Crystal	Space group	Method	Static dielectric constant	experiment
AgTlTe	P4/nmm	r²SCAN	28.5	-
PtPdGe2Se2	P2_1	r2SCAN+rVV10	31.8	-
RhSbTe	P2_13	r²SCAN	29.6	-
tetragonal scheelite bismuth vanadium tetraoxide	-	r²SCAN	74.7	BiVO4 (monoclinic scheelite): static permittivity 68 (ceramic, at microwave frequency)
brannerite-type ZnV2O6	C2/m	r2SCAN+rVV10	22.0	static permittivity 14.6 (polycrystal, microwave dielectric measurement)
cubic potassium tetrahydridoborate	F-43m	r²SCAN	4.6	-
KF3	I4/mcm	r2SCAN+rVV10	6.5	-
KSb3O5	P2_1/c	r²SCAN	11.7	-